First-principles data

GGA-PBE predicts that the (112̄0) surface plane of trigonal ordered Mg₀.₅Zn₀.₅O (P3m1) (film 6.6 angstroms in thickness) has a calculated band-gap energy of 2.2 eV. When Mg0.5Zn0.5O (alloy, P63mc) is measured, the band gap is 4.5 eV (film).